Simulation summary

c-BN
functional: r2SCAN
average electron effective mass: 0.37 m_0

smithsonite (ZnCO3) in R-3c
functional: PET-OMAD-S (machine-learned potential)
Hill shear modulus: 58.07 GPa
E_VRH: 151.1 GPa
C11: 257.4 GPa
C12: 106.8 GPa
C13: 72.72 GPa
C33: 163.1 GPa

B2 MgAg in Pm-3m, +1.5% biaxial strain in the (001) plane
functional: PBEsol
resistivity–mean free path product in the basal plane: 9.053 10⁻¹⁶ Ω m²
c-axis resistivity–mean free path product: 9.092 10⁻¹⁶ Ω m²
strain energy per atom: 1.097 meV per atom

ScInN2 in P3m1, +1.2% biaxial strain in the (0001) plane
functional: PBEsol
εzz (z normal to the (0001) plane): -1.768 %

vacancy-ordered double perovskite Cs2SnCl6 in Fm-3m, +1% biaxial strain in the (001) plane
functional: AM05
volume: 34.2 Å³ per atom
observed: unstrained Cs2SnCl6 (Fm-3m): volume 30.78 Å³/atom (diffraction)

rock-salt LaSb in Fm-3m, -3% biaxial strain in the (001) plane
functional: LDA
Fermi velocity averaged over the Fermi surface: 5.699 10⁵ m/s
strain energy per atom: 35.04 meV per atom
average in-plane normal stress (+ tensile, − compressive): -6.105 GPa

B1 RbF, 1 GPa
functional: PBEsol
theoretical Eg: 5.74 eV
observed: RbF (rock salt, Fm-3m) at ambient pressure: band gap 10.3 eV (mostly low-temperature values)

TiNbC in No. 160
functional: PBE
DOS within ~0.2 eV of EF: 0.757 states/eV per atom
Fermi velocity averaged over the Fermi surface: 3.224 10⁵ m/s

Hg4SeS3 in P-43m
functional: PBEsol
volume: 26.4 Å³ per atom

beta-HgS in F-43m
functional: LDA
volume: 24.6 Å³ per atom
observed: volume 25.05 Å³/atom (diffraction)

AlB2-type VB2 in No. 191
functional: PBE
volume: 7.8 Å³ per atom
observed: volume 7.93 Å³/atom (295 K, diffraction)

VMo3N4 in No. 187
functional: PBEsol
C33: 820.9 GPa
C44: 167.5 GPa
VRH Poisson's ratio: 0.260
vL (polycrystal): 8.742 km s⁻¹
transverse sound velocity vt of the polycrystalline aggregate: 4.976 km s⁻¹
Debye temperature from elastic constants: 777.0 K

zinc-blende CdSe, -2.4% [001] uniaxial strain
functional: PBEsol
VRH Poisson's ratio: 0.370
vL (polycrystal): 3.599 km s⁻¹
transverse sound velocity vt of the polycrystalline aggregate: 1.637 km s⁻¹
Debye temperature from elastic constants: 180.7 K
observed: unstrained CdSe (P63mc): Poisson's ratio 0.38 (polycrystal, 295 K, from pulse-echo speeds of sound), longitudinal speed of sound 3.86 km/s (300 K), transverse speed of sound 1.622 km/s (polycrystal, 295 K, ultrasonic pulse-echo), Debye temperature 181 K

hexagonal close-packed Os, +1.6% (0001) biaxial strain, out-of-plane dimension fixed
functional: PBEsol
DOS within ~0.2 eV of EF: 0.612 states/eV per atom
Fermi velocity averaged over the Fermi surface: 7.711 10⁵ m/s
intraband plasma frequency ωp (isotropic average): 8.269 eV
basal-plane Drude plasma energy ħω_p: 7.718 eV
Drude plasma energy ħω_p along the c axis: 9.274 eV
ρ0λ averaged over transport directions: 5.669 10⁻¹⁶ Ω m²

LiNO3 in R-3c
functional: PBEsol
average electron effective mass: 3.69 m_0

AlBN2 in No. 115, shear strain of +1.5% between the [001] and [100] directions
functional: PBE
average electron effective mass: 0.41 m_0

AgMo in No. 129
functional: AM05
volume: 16.2 Å³ per atom

Pt2CuAl in No. 119
functional: SevenNet-l3i5 (machine-learned potential)
volume: 14.4 Å³ per atom

KLiTe in No. 129, 4 GPa
functional: LDA
remark: doubtful
average electron effective mass: 0.24 m_0

AlB2N2P in I-4m2
functional: rev-vdW-DF2
directional harmonic mean hole mass ⟨1/mh*⟩⁻¹: 0.410 m_0

Ca2BeN2 in No. 139
functional: PBEsol
mass density: 2.744 g/cm³
average nearest-neighbour interatomic distance: 1.889 angstrom
length of lattice vector a: 3.516 angstrom
lattice parameter c: 11.47 angstrom
mean bond length between the Be site and its 2 nearest neighbours: 1.542 angstrom

InN, (0001) biaxial strain, ε = -3%
functional: PBEsol
C44: 41.21 GPa
strain energy per atom: 23.67 meV per atom
average in-plane normal stress (+ tensile, − compressive): -8.210 GPa
VRH Poisson's ratio: 0.352
vL (polycrystal): 5.628 km s⁻¹
transverse sound velocity vt of the polycrystalline aggregate: 2.686 km s⁻¹
observed: InN (P63mc): C44 55 GPa (film, grazing-incidence inelastic x-ray scattering)

chalcopyrite AgGaSe2 in I-42d
functional: PBEsol
remark: without LO-TO splitting
highest Γ-point phonon frequency: 237 cm⁻¹
observed: highest zone-centre phonon 252.1 cm⁻¹ (polarised infrared spectroscopy)

Cs2AgBiBr6 double perovskite
functional: LDA
theoretical Eg: 0.92 eV
observed: band gap 1.9 eV (double perovskite)